DFT (PBE) gives Fe₃Sn (Fm-3m, No. 225) a B0 of 142 GPa.
PET-OMAD-S (machine-learned potential) gives cubic perovskite strontium hafnium oxide a B0 of 168 GPa.
DFT (PBEsol) gives wurtzite magnesia (P6₃mc, No. 186) a B0 of 114 GPa. As measured, MgO (Fm-3m) has a bulk modulus of 164 GPa.
DFT (PBEsol) gives CoPt₂NiAl₄ (Amm2, No. 38) a B0 of 181 GPa.